PbGeSi₄N₈ in I4̄, no. 82 by BEEF-vdW (remark: without LO-TO splitting) -> highest optical phonon frequency at Γ 957 cm⁻¹
CoNiCu₅ in Cm, no. 8 by EAM (force field) (remark: without LO-TO splitting) -> highest optical phonon frequency at Γ 286 cm⁻¹
Y₃Ni₂AgAl₃ in P6̄2m, no. 189 by SevenNet-0 (machine-learned potential) (remark: without LO-TO splitting) -> highest optical phonon frequency at Γ 256 cm⁻¹
Pu₂Pt₂Pb in P4/mbm, no. 127 by PET-OMat-S (machine-learned potential) (remark: without LO-TO splitting) -> highest optical phonon frequency at Γ 126 cm⁻¹
CuSn2As3 in Cc by PET-OMAD-S (machine-learned potential) (remark: without LO-TO splitting) -> highest optical phonon frequency at Γ 251 cm⁻¹
SbAlPAs in I41md by PET-MAD-S 1.6 (machine-learned potential) (remark: without LO-TO splitting) -> highest optical phonon frequency at Γ 259 cm⁻¹
CaPbGe2O6 in Fm-3m by MACE-MPA-0 (machine-learned potential) (remark: without LO-TO splitting) -> highest optical phonon frequency at Γ 721 cm⁻¹
Zr₃TiC₂Ge₂ in P3m1, no. 156 by DFT-PBEsol (remark: without LO-TO splitting) -> highest optical phonon frequency at Γ 591 cm⁻¹
Zr4RhFe in I422 by PET-OMat-S (machine-learned potential) (remark: without LO-TO splitting) -> highest optical phonon frequency at Γ 205 cm⁻¹
TiPtAl₂ in P2₁/m, no. 11 by DFT-PBEsol (remark: without LO-TO splitting) -> highest optical phonon frequency at Γ 376 cm⁻¹
NbRuO4 in Cmmm by PET-OMat-S (machine-learned potential) (remark: without LO-TO splitting) -> highest optical phonon frequency at Γ 645 cm⁻¹
CaLaAgS2Se in Cmcm by MACE-MPA-0 (machine-learned potential) (remark: without LO-TO splitting) -> highest optical phonon frequency at Γ 252 cm⁻¹
BaMg₂Si₂O₇ in C2/c, no. 15 by hybrid DFT (HSE06) (remark: without LO-TO splitting) -> highest optical phonon frequency at Γ 1052 cm⁻¹
Ni2Cu3Au3 in P2/m by EAM (force field) (remark: without LO-TO splitting) -> highest optical phonon frequency at Γ 225 cm⁻¹
TiZnGa in P6₃/mmc, no. 194 by HSE12s (remark: without LO-TO splitting) -> highest optical phonon frequency at Γ 258 cm⁻¹
InLu₅N₆ in C2/m, no. 12 by DFT-PBEsol (remark: without LO-TO splitting) -> highest optical phonon frequency at Γ 581 cm⁻¹
Co₇Ag in P6̄m2, no. 187 by EAM (force field) (remark: without LO-TO splitting) -> highest optical phonon frequency at Γ 296 cm⁻¹
AuSn2Bi in P4/mmm by DFT (r2SCAN) (remark: without LO-TO splitting) -> highest optical phonon frequency at Γ 105 cm⁻¹
PbWO₄ in I4₁/amd, no. 141 by vdW-DF2 (remark: without LO-TO splitting) -> highest optical phonon frequency at Γ 883 cm⁻¹; vs measured: PbWO4 (scheelite, I41/a): highest zone-centre phonon 906 cm⁻¹ (300 K, Raman scattering)
Cd5Hg2S6Se in R3m by Stillinger-Weber (force field) (remark: without LO-TO splitting) -> highest optical phonon frequency at Γ 378 cm⁻¹
Cd₂Hg₃S₄Se in Imm2, no. 44 by MACE-MPA-0 (machine-learned potential) (remark: without LO-TO splitting) -> highest optical phonon frequency at Γ 248 cm⁻¹
CaScIrPt in Amm2, no. 38 by vdW-DF-C09 (remark: without LO-TO splitting) -> highest optical phonon frequency at Γ 252 cm⁻¹
Ag₃In₂ in Fddd, no. 70 by SevenNet-l3i5 (machine-learned potential) (remark: without LO-TO splitting) -> highest optical phonon frequency at Γ 139 cm⁻¹
Cr4N in Pm-3m by DFT (r2SCAN) (remark: without LO-TO splitting) -> highest optical phonon frequency at Γ 778 cm⁻¹
GaAlAs₂ in P4̄m2, no. 115 by DFT (r2SCAN) (remark: without LO-TO splitting) -> highest optical phonon frequency at Γ 393 cm⁻¹
TaCoSi in Cmcm by PET-OMat-S (machine-learned potential) (remark: without LO-TO splitting) -> highest optical phonon frequency at Γ 462 cm⁻¹
Zr2ZnO in Cmcm by SevenNet-l3i5 (machine-learned potential) (remark: without LO-TO splitting) -> highest optical phonon frequency at Γ 516 cm⁻¹
Mg2PdGaO6 in R3 by SevenNet-l3i5 (machine-learned potential) (remark: without LO-TO splitting) -> highest optical phonon frequency at Γ 607 cm⁻¹
SnAg₂SbBi₂ in Cm, no. 8 by DFT-PBEsol (remark: without LO-TO splitting) -> highest optical phonon frequency at Γ 123 cm⁻¹
CsMgBiBr₆ in P3̄1c, no. 163 by PET-MAD-S 1.6 (machine-learned potential) (remark: without LO-TO splitting) -> highest optical phonon frequency at Γ 250 cm⁻¹
Au2ZnO4 in Fd-3m by SevenNet-l3i5 (machine-learned potential) (remark: without LO-TO splitting) -> highest optical phonon frequency at Γ 475 cm⁻¹
Ag7Ge in Fm-3m by GFN1-xTB (tight binding) (remark: without LO-TO splitting) -> highest optical phonon frequency at Γ 169 cm⁻¹